DFT results

At the PBEsol level, a (0 0 1)-oriented surface of MgZnO2 [I4_1/amd, tetragonal] (slab thickness = 4.3 Å) shows a valence band maximum below the vacuum level of 4.60 eV. At the LDA (VWN) level, a free-standing 2D crystal of Bi2InSbTe6 [Pm, monoclinic] (1 monolayer) shows a calculated minimum direct energy gap of 0.870 eV. According to HSE06, the (11-20) surface of KO3Br [R3m] (9.1 Å film) has a calculated minimum direct energy gap of 5.904 eV. At the PBEsol level, MnFe3Pt5Ni7 [P2] shows a density ρ of 13.53 g cm⁻³, a mean nearest-neighbour distance of 2.526 angstrom, a unit-cell parameter a of 5.183 angstrom, a b lattice parameter of 7.342 angstrom, a c-axis length of 5.191 angstrom and a conventional unit cell angle β of 91.26 deg. According to LDA, Zn3CdS4 [P-43m] has an alloy formation enthalpy from the F-43m parent compounds ZnS and CdS of 15.63 meV per atom. At the PBE level, rock-salt InN [Fm-3m] (remark: doubtful) shows a density of electronic states g(E) within roughly 0.2 eV on either side of the Fermi level of 0.017 states/eV per atom. According to rev-vdW-DF2, F(i)⁰ in 2H graphite (carbon) (36 atoms per supercell, pure elements as reference) has a formation enthalpy of 0.55 eV. At the PBEsol level, SiGe3O8 [C2, monoclinic] shows an electron effective mass m* of 0.52 m0. At the LDA level, a (0 1 0)-oriented surface of YScN2 [C2/m, monoclinic] (slab thickness = 5.0 Å) (remark: doubtful: it includes the strain energy of another functional's geometry) shows a surface energy of 3.03 J/m^2. At the r2SCAN level, a free-standing 2D crystal of hafnium diselenide (HfSe2) [P6_3/mmc, hexagonal] (4 layers thick) (remark: doubtful: the cell may not be fully relaxed) shows a calculated minimum direct energy gap of 1.148 eV. In experiments on bulk HfSe2 (1T, P-3m1), the smallest direct gap is 2.02 eV (reflectivity). According to PBEsol, NbNiAl2 [I-4m2, tetragonal] has an atomic volume of 14.4 A^3/atom. At the revPBE level, a (11-20)-oriented surface of rhombohedral cesium germanium bromide [R3m, rhombohedral] (slab thickness = 16.0 Å) (remark: doubtful: it includes the strain energy of another functional's geometry) shows a surface energy of 0.00 J/m^2.